NaCsClI (space group P4/mmm) was studied in DFT (PBEsol), where its cell parameter a equals 5.132 Å, its lattice constant c equals 6.481 Å, its crystal density equals 3.096 g cm⁻³ and its ⟨dNN⟩ equals 3.241 Å. MnNbSi2 (space group P21) (-0.8% uniaxial strain along [010]) was studied in DFT (PBEsol), where its cell parameter a equals 4.764 Å, its b lattice parameter equals 4.767 Å, its lattice constant c equals 4.782 Å, its crystal density equals 6.243 g cm⁻³, its ⟨dNN⟩ equals 2.382 Å and its min. Mn–1NN distance equals 2.282 Å. Sn3N4 (space group I-43d) (at 15 GPa) was studied in r2SCAN meta-GGA, where its cell parameter a equals 7.037 Å, its crystal density equals 7.857 g cm⁻³, its ⟨dNN⟩ equals 2.047 Å and its average of the 4 shortest interatomic distances from the Sn site equals 2.047 Å. In the lab, Sn3N4 (γ, spinel, Fd-3m) at ambient pressure shows a density of 7.42 g/cm³. Within rev-vdW-DF2, SnGeO2 (space group Cm) is found to have a cell parameter a of 4.949 Å, a b lattice parameter of 4.592 Å, a lattice constant c of 11.66 Å, a crystal density of 5.599 g cm⁻³, a ⟨dNN⟩ of 2.055 Å and a conventional unit-cell parameter β of 91.49 deg. Ag5PS4Cl2 (space group Amm2) was studied in r2SCAN meta-GGA, where its cell parameter a equals 7.408 Å, its b lattice parameter equals 11.21 Å, its lattice constant c equals 6.205 Å, its crystal density equals 4.958 g cm⁻³ and its ⟨dNN⟩ equals 2.337 Å. Experimentally, it has a = 7.44, b = 11.17, c = 6.3 Å (single crystal, 296 K, single-crystal X-ray diffraction, on the paper's own axes). Al4NPAs2 (space group R3m) was studied in r2SCAN meta-GGA, where its cell parameter a equals 3.761 Å, its lattice constant c equals 37.04 Å, its crystal density equals 3.325 g cm⁻³ and its ⟨dNN⟩ equals 2.220 Å. Within DFT (PBEsol), Co4N (space group Pm-3m) (spins ferromagnetic) is found to have a cell parameter a of 3.669 Å, a crystal density of 8.394 g cm⁻³ and a ⟨dNN⟩ of 1.987 Å. Experiment gives Co4N (Pm-3m) a = 3.738 Å. KLaHf2O6 (space group P4/mmm) was studied in r2SCAN meta-GGA, where its cell parameter a equals 4.079 Å, its lattice constant c equals 8.236 Å, its crystal density equals 7.646 g cm⁻³ and its ⟨dNN⟩ equals 2.203 Å. Within DFT (PBEsol), Mg2GeSiO6 (space group R3) (-1% biaxial strain in the (0001) plane) is found to have a cell parameter a of 4.813 Å, a lattice constant c of 13.73 Å, a crystal density of 4.437 g cm⁻³, a ⟨dNN⟩ of 1.844 Å, a min. Si–1NN distance of 1.768 Å and a distance from Si to its farthest first-shell neighbor of 1.837 Å. Dy2Ni2In (space group P4/mbm) was studied in DFT (PBE), where its cell parameter a equals 7.375 Å and its lattice constant c equals 3.659 Å. TiSi2O6 (space group C222) was studied in DFT (PBEsol), where its cell parameter a equals 5.156 Å, its b lattice parameter equals 9.436 Å, its lattice constant c equals 5.825 Å, its crystal density equals 2.344 g cm⁻³, its ⟨dNN⟩ equals 1.643 Å and its min. Ti–1NN distance equals 1.801 Å. SiCO4 (space group P63mc) was studied in DFT (PBEsol), where its cell parameter a equals 4.857 Å, its lattice constant c equals 7.919 Å, its crystal density equals 2.137 g cm⁻³ and its ⟨dNN⟩ equals 1.406 Å. Within DFT-LDA, Mg3Cd4HgSe8 (space group Pm) is found to have a cell parameter a of 7.307 Å, a b lattice parameter of 4.243 Å, a lattice constant c of 13.78 Å, a crystal density of 5.265 g cm⁻³, a ⟨dNN⟩ of 2.572 Å and a conventional unit-cell parameter β of 90.02 deg. TiSiO4 (space group C2/m) (-1.5% uniaxial strain along [010]) was studied in r2SCAN meta-GGA, where its cell parameter a equals 9.635 Å, its b lattice parameter equals 3.645 Å, its lattice constant c equals 7.298 Å, its crystal density equals 3.900 g cm⁻³, its ⟨dNN⟩ equals 1.804 Å and its min. Ti–1NN distance equals 1.861 Å. InAlPSb (space group R3m) was studied in DFT-LDA, where its cell parameter a equals 4.187 Å, its lattice constant c equals 20.92 Å, its crystal density equals 4.620 g cm⁻³, its ⟨dNN⟩ equals 2.538 Å, its min. Al–1NN distance equals 2.494 Å and its distance from Al to its farthest first-shell neighbor equals 2.637 Å. HfMo2N3 (space group C2/m) (+0.8% uniaxial strain along [010]) was studied in r2SCAN meta-GGA, where its cell parameter a equals 12.45 Å, its b lattice parameter equals 2.979 Å, its lattice constant c equals 7.620 Å, its crystal density equals 10.71 g cm⁻³, its ⟨dNN⟩ equals 2.188 Å and its min. Hf–1NN distance equals 2.185 Å. FeNi2TeO6 (space group R3) (+1% biaxial strain in the (0001) plane) was studied in DFT (PBE) (remark: not the ground state), where its cell parameter a equals 5.281 Å, its lattice constant c equals 13.78 Å, its crystal density equals 5.937 g cm⁻³, its ⟨dNN⟩ equals 2.026 Å, its min. Fe–1NN distance equals 1.998 Å and its distance from Fe to its farthest first-shell neighbor equals 2.214 Å. Within DFT (PBE), Ru5Rh (space group P-3m1) (-2.4% biaxial strain in the (0001) plane) is found to have a cell parameter a of 2.658 Å, a lattice constant c of 26.17 Å, a crystal density of 12.62 g cm⁻³, a ⟨dNN⟩ of 2.642 Å, a min. Rh–1NN distance of 2.658 Å and a distance from Rh to its farthest first-shell neighbor of 2.709 Å. δ-LiV2O5 was studied in DFT-LDA, where its cell parameter a equals 3.562 Å, its b lattice parameter equals 9.575 Å, its lattice constant c equals 11.07 Å, its crystal density equals 3.322 g cm⁻³ and its ⟨dNN⟩ equals 1.741 Å. As measured, it has a = 3.602, b = 9.905, c = 11.242 Å (diffraction, on the paper's own axes). Within DFT (PBEsol), Ti4V3MoN4 (space group Pmm2) is found to have a cell parameter a of 3.927 Å, a b lattice parameter of 4.190 Å, a lattice constant c of 8.520 Å, a crystal density of 5.880 g cm⁻³, a ⟨dNN⟩ of 1.978 Å and a min. N–1NN distance of 1.943 Å. BaCdAsF (space group P4/nmm) (+2% uniaxial strain along [001]) was studied in DFT (PBEsol), where its cell parameter a equals 4.356 Å, its lattice constant c equals 9.599 Å, its crystal density equals 6.265 g cm⁻³, its ⟨dNN⟩ equals 2.702 Å, its min. Ba–1NN distance equals 2.636 Å and its distance from Ba to its farthest first-shell neighbor equals 2.636 Å. In experiments on unstrained BaCdAsF (P4/nmm), a = 4.401 Å (powder). Within PBE+D3(BJ), Ga2SeS (space group P-6m2) is found to have a cell parameter a of 3.692 Å, a lattice constant c of 15.71 Å, a crystal density of 4.486 g cm⁻³ and a ⟨dNN⟩ of 2.416 Å. ZrTiN2O (space group Cm) was studied in DFT (PBEsol), where its cell parameter a equals 13.12 Å, its b lattice parameter equals 3.178 Å, its lattice constant c equals 7.979 Å, its crystal density equals 5.614 g cm⁻³, its ⟨dNN⟩ equals 2.031 Å and its conventional unit-cell parameter β equals 102.3 deg. Within DFT (PBE), VAl3O6 (space group R3) (-2% biaxial strain in the (0001) plane) is found to have a cell parameter a of 4.790 Å, a lattice constant c of 13.48 Å, a crystal density of 4.239 g cm⁻³, a ⟨dNN⟩ of 1.868 Å, a min. O–1NN distance of 1.842 Å and a distance from O to its farthest first-shell neighbor of 2.061 Å. Within PBE+U, CaV3Rh4O12 (space group Im-3) is found to have a cell parameter a of 7.598 Å. TaAsBr (space group R3m) (at 1 GPa) was studied in PBE+D3(BJ), where its cell parameter a equals 3.164 Å, its lattice constant c equals 42.01 Å, its crystal density equals 9.186 g cm⁻³, its ⟨dNN⟩ equals 2.674 Å and its average of the 3 shortest interatomic distances from the Br site equals 2.653 Å. MoVSn2Se8 (space group P2/m) was studied in rev-vdW-DF2, where its cell parameter a equals 6.838 Å, its b lattice parameter equals 3.559 Å, its lattice constant c equals 11.48 Å, its crystal density equals 6.048 g cm⁻³, its ⟨dNN⟩ equals 2.560 Å and its conventional unit-cell parameter β equals 92.76 deg. K4Cd2CS2 (space group P4/mmm) was studied in DFT (PBE), where its cell parameter a equals 5.005 Å, its lattice constant c equals 10.09 Å, its crystal density equals 3.005 g cm⁻³, its ⟨dNN⟩ equals 2.894 Å, its min. S–1NN distance equals 3.083 Å and its distance from S to its farthest first-shell neighbor equals 3.103 Å. Within DFT (PBE), KTaO2S (space group P4/mmm) (at 15 GPa) is found to have a cell parameter a of 3.938 Å, a lattice constant c of 4.754 Å, a crystal density of 6.398 g cm⁻³, a ⟨dNN⟩ of 2.214 Å, a min. Ta–1NN distance of 1.969 Å and a distance from Ta to its farthest first-shell neighbor of 1.969 Å. Fe2SnGe (space group P-6m2) was studied in DFT (PBEsol), where its cell parameter a equals 4.981 Å, its lattice constant c equals 8.697 Å, its crystal density equals 8.079 g cm⁻³ and its ⟨dNN⟩ equals 2.509 Å. CaI2 (space group Pnnm) (+1.6% uniaxial strain along [010]) was studied in DFT (PBEsol), where its cell parameter a equals 6.946 Å, its b lattice parameter equals 7.603 Å, its lattice constant c equals 4.531 Å, its crystal density equals 4.078 g cm⁻³, its ⟨dNN⟩ equals 3.088 Å and its min. I–1NN distance equals 3.088 Å. Experiment gives unstrained CaI2 (P-3m1) a density of 3956 kg/m³ (298 K). layered LiCoO2 (space group R-3m) (+1% uniaxial strain along [0001]) was studied in DFT (PBE), where its cell parameter a equals 2.844 Å, its lattice constant c equals 14.15 Å, its crystal density equals 4.920 g cm⁻³, its ⟨dNN⟩ equals 1.980 Å, its min. Li–1NN distance equals 2.117 Å and its distance from Li to its farthest first-shell neighbor equals 2.117 Å. When unstrained LiCoO2 (layered rhombohedral, R-3m) is measured, the density is 5.05 g/cm³. When unstrained LiCoO2 (layered, R-3m) is measured, a = 2.82, c = 14.06 Å.